Calculated properties

compound  symmetry  system  method  remark  computed largest eigenvalue gap in the neighborhood of the Fermi level [eV]  computed HOMO-LUMO energy gap ΔEHL [eV]  net spin magnetisation per cell [μ_B]  max. atomic spin moment ms [μ_B]  experiment
wurtzite InN  P63mc  Cr substituting for In, 1 in 24  HSE  doubtful: the moment doesn't fit the electron count, so bands are partly filled on this k-mesh  0.876  0.000  2  1.879  undoped InN (P63mc): band gap 0.7 eV (photoluminescence)